First-principles data

AsZr (Fm-3m), (100) face; r2SCAN; ΔE_ads of undissociated H2 at the r²SCAN level: -0.18 eV
Nb2O15Sr4Ti3 (R-3m); r2SCAN; ΔEf: -3.3 eV atom⁻¹
BeLi3Na3S4 (P6_3mc); HSE06; calculated smallest direct gap: 4.50 eV
BaSc2Se4 (Cmcm); PBEsol; mean atomic volume: 25 Å³/atom
HfN2Zn (P3m1), start: r²SCAN, carriers: holes; G₀W₀@r2SCAN, with spin-orbit coupling where it matters, at 300 K; G0W0 hole density-of-states effective mass: 0.68 m_0
AgAuS3Te (P2_1/m); HSE06; calculated energy band gap: 0.5 eV
InMnO4P (Pna2_1); r2SCAN+U; crystal density: 4.07 g/cc; decomposition energy (negative if stable): 55 meV/atom
Mg8O32S7W (Cm); r2SCAN0; calculated energy band gap: 7.9 eV
Hf3Au2C2 (R-3m), (0001) surface, slab: large; r2SCAN; adsorption energy E_ads of F at the r2SCAN level: -0.38 eV
alpha-B3LaO6; r2SCAN; shear elastic modulus: 56 GPa; modulus of elasticity: 147 GPa
Cu2O4W (P-1); r2SCAN+U+rVV10; calculated energy band gap: 1.3 eV [expt.: Cu2O4W (P1): band gap = 1.97 eV (powder, diffuse reflectance)]
Cd9InPTe11Zn2 (P3m1); HSEsol; magnetic moment per atom: 0.0 Bohr magnetons per atom
Cl3KSn (P2_12_12_1); r2SCAN+rVV10; ΔEf: -1.7 eV atom⁻¹
AlCaLaN4Si (Pca2_1); HSE06; mean atomic volume: 13 Å³/atom
Al3CuLa4O12 (P-1), neutral vacant oxygen site (Va_O), O-rich regime; r2SCAN; formation energy E_f: 2.3 eV
FeMoTi2 (Fm-3m); r2SCAN; ΔEf: -0.1 eV atom⁻¹